ordered Hg0.2Cd0.8Te (I-4); DD-RSH-CAM with spin-orbit coupling; calculated band gap: 1.22 eV [experiment: Hg0.2Cd0.8Te (alloy, F-43m): band gap 1.05 eV (300 K, optical transmission)]
TiPdF6 (R-3); r2SCAN (remark: without scattering by spins); phononic thermal conductivity κph parallel to the crystallographic a axis at 300 K from the BTE at the r2SCAN level: 4.22 W/(m K); lattice thermal conductivity along the b axis at 300 K (BTE, r2SCAN): 4.22 W/(m K); lattice thermal conductivity along [001] at 300 K obtained by solving the BTE with r2SCAN force constants: 5.89 W/(m K); average lattice thermal conductivity κL at 300 K without isotope scattering (Boltzmann transport equation, r2SCAN): 4.79 W/(m K); highest principal lattice thermal conductivity (LTC) at 300 K from an r2SCAN phonon BTE calculation: 5.89 W/(m K)
In2Te3 (Cc); r²SCAN+rVV10; volume: 35.9 Å^3/atom [experiment: In2Te3 (F-43m): volume 35.18 Å³/atom (diffraction)]
ScZnKTe3 (Cmcm); HSE06; calculated min. direct gap: 1.77 eV
GaLa4LiO8 (Cmmm), (100) surface plane; r2SCAN; surface formation energy: 1.02 J m⁻²
Ti3AsN (Cmcm); r2SCAN; ρph(300 K) along the best-conducting direction (r2SCAN): 35.55 uOhm cm
Au4Cs3 (Immm); r2SCAN; volume: 37.0 Å^3/atom
BaNd2NiO5 (Immm), (011) surface; r²SCAN+U; surface formation energy: 1.04 J m⁻²
ZnWO4 (P2/c), (010) surface; r²SCAN+rVV10; surface formation energy: 0.68 J m⁻²
Sc3Mg4Al (Immm); r2SCAN; electron-phonon resistivity at 300 K along the direction of highest conductivity: 23.97 uOhm cm
cubic BaSnO3 (Pm-3m), (210) surface; r2SCAN; surface formation energy: 1.41 J m⁻²
γ-Fe2SiO4 (Fd-3m); r²SCAN+U; shear elastic modulus: 66 GPa; modulus of elasticity: 178 GPa [experiment: shear modulus 73.6 GPa (ultrasonic interferometry); Fe2SiO4 (Pnma): Young's modulus 141 GPa (296 K, from the bulk modulus and Poisson's ratio measured by Chung)]